Calculated properties

crystal & symmetry & system & functional & remark & result & measured \\
\hline
Mg$_{2}$In$_{4}$AlZnSn$_{4}$ & No. 23 & -1.5% biaxial strain parallel to (010), zero out-of-plane strain & PBEsol & doubtful & density of states within about 0.4 eV of the Fermi level 0.363 states/eV per atom; energy relative to the unstrained cell 3.831 meV/atom & - \\
AgBi2 & P-3m1 & - & PBEsol+D3 & - & density of states within about 0.2 eV of the Fermi level 0.618 states/eV per atom; mean Fermi velocity 8.052 10⁵ m/s & - \\
Nb$_{2}$Re$_{2}$S$_{7}$Te & No. 6 & - & rev-vdW-DF2 & doubtful: it includes the strain energy of another functional's geometry & formation energy -0.9 eV/atom & - \\
Ba$_{2}$AgLiTe$_{2}$F$_{2}$ & No. 115 & [001], [100] shear strain component = +2.25% & evGW@r²SCAN & - & computed band gap 3.7 eV & - \\
intermetallic Pt$_{3}$Cu$_{5}$ & No. 65 & - & PET-MAD-S 1.6 (machine-learned potential) & - & volume 13 Å³/atom & - \\
intermetallic Fe$_{4}$CuPd$_{2}$Ni & No. 123 & - & MACE-MPA-0 (machine-learned potential) & - & lowest optical phonon at the zone centre (negative if imaginary) 105.1 cm⁻¹ & - \\
intermetallic Mg$_{2}$Sc$_{2}$Cu & No. 139 & - & PBEsol & - & volume 20 Å³/atom & - \\
cubic Laves phase ZrFe$_{2}$ & - & under biaxial strain of -0.5% in the (001) plane & EAM (force field) & - & volume 14 Å³/atom & unstrained ZrFe2 (Fd-3m): volume 14.83 Å³/atom (diffraction) \\